DFT results

ordered GeS0.5Se0.5 (P2_1/c, monoclinic)
functional: DFT-HSE06
calculated bandgap energy: 1.42 eV
experiment: GeS0.5Se0.5 (alloy, Pnma): band gap = 1.38 eV (polarised absorption and photoreflectance)

WTiSiGe3 (C2, monoclinic), (100) face, 4.2 Å film
functional: DFT-r2SCAN
calculated bandgap energy: 0.00 eV

CaOCl (C2/m)
functional: HISS
calculated bandgap energy: 6.25 eV

ordered Rb2In0.5Ga2.5 (Imm2, orthorhombic)
functional: DFT-PBEsol
remark: doubtful: the gap is so narrow that the bands may be crossed or inverted
calculated bandgap energy: 0.04 eV